Computed values

SO2 (Aea2), 1 GPa / LDA / volume per atom 13.4 Å^3/atom; vs experiment: SO2 (Aea2) at ambient pressure: volume 18.45 Å³/atom (143 K, diffraction)
SrCaMg2Zn2Ge4 (C222), uniaxial strain ε = +2% along [001] / PBEsol / volume per atom 20.9 Å^3/atom
Y2CoIr2Au (C2/m) / HSE06 / volume per atom 18.1 Å^3/atom
ScTaS4 (P2/m) / HSE06+D3 / volume per atom 21.6 Å^3/atom
Co7In (Fm-3m), 2.5 GPa / MACE-MPA-0 (machine-learned potential) / volume per atom 12.0 Å^3/atom
fcc Ir (Fm-3m), +1.5% biaxial strain in the (110) plane / GFN1-xTB (tight binding) / volume per atom 15.5 Å^3/atom; vs experiment: unstrained Ir (Fm-3m): volume 14.15 Å³/atom (diffraction)
SnGe4S3Te2 (R3m) / PET-OMAD-S (machine-learned potential) / volume per atom 22.9 Å^3/atom
WV3O8 (Cmmm), +1% biaxial strain in the (001) plane / PET-OMat-S (machine-learned potential) / volume per atom 11.1 Å^3/atom